C28H14O6 (P21/c): theory against experiment

Volume
- lab: 10.24 Å³/atom (diffraction)
- calculated, rVV10: 9.727 Å³/atom
- calculated, SevenNet-0+D3(BJ) (machine-learned potential): 9.67 Å³/atom
- calculated, PET-OMAD-S+D3(BJ) (machine-learned potential): 9.583 Å³/atom
- calculated, r²SCAN+D3(BJ): 9.687 Å³/atom